First-principles data

ScMnZn [No. 91]
functional: DFT (r2SCAN)
volume: 16.9 Å³ per atom

Sr2Cu2S3 [No. 166], no spin
functional: DFT-PBE
volume: 21.3 Å³ per atom

HfOS [No. 186]
functional: r2SCAN+rVV10
density: 8.05 g/cm³
energy above competing phases: 130 meV/atom
cohesive energy: 6.93 eV/atom

Rb3Co2O5 [No. 1]
functional: r2SCAN+U
energy of formation: -1.36 eV per atom

Cs2La2CoS5 [No. 63]
functional: r2SCAN+rVV10
computed least direct gap: 1.45 eV

BaCdSn2Se6 [No. 1]
functional: r2SCAN+rVV10
density: 5.32 g/cm³
energy above competing phases: 55 meV/atom
cohesive energy: 3.54 eV/atom

CrF2 [No. 61]
functional: r2SCAN+U+rVV10
volume: 12.1 Å³ per atom
observed: CrF2 (P21/c): volume = 12.96 Å³/atom (diffraction)

Cs2PtS2 [No. 71]
functional: r2SCAN+rVV10
energy of formation: -1.12 eV per atom